Calculated properties

[the Hubbard-I limit (on PBEsol, with multiplets scaled to measurement)] monoclinic EuBiO₄ [P2/c]: charge-transfer energy from the filled bands to the 4f shell = 3.6 eV, valence of the lanthanide in the Hubbard-I limit = 3
[the Hubbard-I limit (on PBEsol, with multiplets scaled to measurement)] rhombohedral Ba₂EuBiO₆ [R3̄]: charge-transfer energy from the filled bands to the 4f shell = 3.3 eV, valence of the lanthanide in the Hubbard-I limit = 3